DFT results

SnAu5 [No. 155], +1.5% [0001] uniaxial strain, lateral dimensions fixed by r2SCAN+D3(BJ)-ATM+SOC (remark: doubtful: the k-mesh, or the interpolation on it, may be too coarse) -> energy relative to the unstrained cell 2.403 meV/atom, uniaxial stress, positive in tension 2.784 GPa
Au3CaSr2Si6 [No. 12], in the Sr2CaPd3Si6 lattice by DFT (PBEsol) (remark: without LO-TO splitting) -> highest zone-center phonon frequency 329 cm-1
PdPt3Ag4 [C222] by PET-MAD-S 1.6 (machine-learned potential) -> transverse speed of sound in a polycrystal 1.650 km/s, elastic Debye temperature 219.2 K
GaB4As5 [No. 8] by r2SCAN+D4+SOC -> hole mass (harmonic mean over directions) 0.229 m_e
Nb2W2Ta [No. 139] by r2SCAN+SOC -> formation energy -0.05 eV/atom
GaAlSe3 [No. 9] by HISS (remark: doubtful) -> mean electron effective mass 0.41 m_e
Nb3W3AlSn [R3] by hybrid DFT (HSE06) -> calculated band gap 0.00 eV
VTa [P4/nmm] by revTPSS -> density of states within about 0.2 eV of the Fermi level 1.530 states/eV per atom, mean Fermi velocity 3.978 10⁵ m/s
AuCNS [No. 58] by DFT (PBEsol) -> density 5.574 g/cm³, mean distance to the nearest neighbour 1.499 Å, lattice constant a 7.756 Å, lattice constant b 10.53 Å, lattice constant c 3.723 Å, mean distance from Au to its nearest neighbour 2.002 Å
GaNi2Ti3 [No. 123] by HISS -> volume 14.0 Å³/atom
W2Ta [No. 63], in the TaNb2 lattice by PET-OMAD-S (machine-learned potential) (remark: without LO-TO splitting) -> highest zone-center phonon frequency 177 cm-1
pyrite-type magnesium peroxide, uniaxial strain ∥ [001]: +3% by DFT (PBEsol) (remark: without LO-TO splitting) -> highest zone-center phonon frequency 895 cm-1
ZrHf2Li3Se6 [No. 162] by SCAN+rVV10 -> density of states within about 0.4 eV of the Fermi level 0.369 states/eV per atom, energy of mixing from LiZrSe2 and LiHfSe2 in the P-3m1 structure -1.258 meV/atom
CsK4H5 [C2/m] by DFT (r2SCAN) -> shortest distance from Cs to its first shell of neighbours 3.047 Å, longest distance from Cs to its first shell of neighbours 3.077 Å
Ag4BC [P4/mmm] by OFR2 -> volume 14.4 Å³/atom
PbK2SSe [No. 11] by DFT (LDA) -> calculated band gap 1.08 eV
Na2Ta2SeS3 [P3m1] by DFT (PBEsol) -> bulk modulus 82 GPa
Ti5WZn2 [I4/mmm] by DFT (r2SCAN) -> formation energy -0.11 eV/atom
SnInTi4C2 [No. 187] by hybrid DFT (HSE06) (remark: doubtful: it includes the strain energy of another functional's geometry) -> formation energy -0.83 eV/atom
Ga2Al3P2Sb3 [R3m] by DFT (LDA) -> lowest optical phonon at the zone centre (negative if imaginary) 34.68 cm⁻¹
CuPN2 [No. 122], uniaxial strain ∥ [001]: -3.6% by DFT (r2SCAN) -> mean transverse strain 1.456 %
SnLa3O [No. 221] by DFT (LDA) -> bulk modulus 81 GPa
InCuC4N4 [No. 215] by DFT (PBEsol) -> static dielectric constant 3.4
Sr2PN [No. 8] by DFT (r2SCAN) -> volume 26.8 Å³/atom
Mn2CaAs2 [No. 164], +1% isotropic strain within the (0001) plane by DFT (PBEsol) (remark: not the ground state) -> lowest optical phonon at the zone centre (negative if imaginary) 99.43 cm⁻¹
Ti3VC2 [R-3m] by DFT (r2SCAN) -> volume 12.5 Å³/atom
In2TaTi [No. 123] by MACE-MPA-0 (machine-learned potential) -> volume 19.2 Å³/atom
Ga4BNP4 [No. 160] by PET-OMAD-S (machine-learned potential) -> bulk modulus 102 GPa
cobalt monoboride [No. 194] by DFT (PBEsol) -> volume 7.9 Å³/atom; vs expt.: CoB (Pnma): volume = 7.86 Å³/atom (diffraction)
h-ditungsten trinitride by vdW-DF-cx -> density of states within about 0.2 eV of the Fermi level 0.402 states/eV per atom
Eu2O2Se [No. 164], uniaxial strain ∥ [11-20]: -2% by DFT (PBEsol) (remark: without LO-TO splitting) -> highest zone-center phonon frequency 395 cm-1
GaAlNb3Ta5Ge2 [No. 1] by DFT (r2SCAN) -> mean distance from Nb to its 15 nearest neighbours 3.070 Å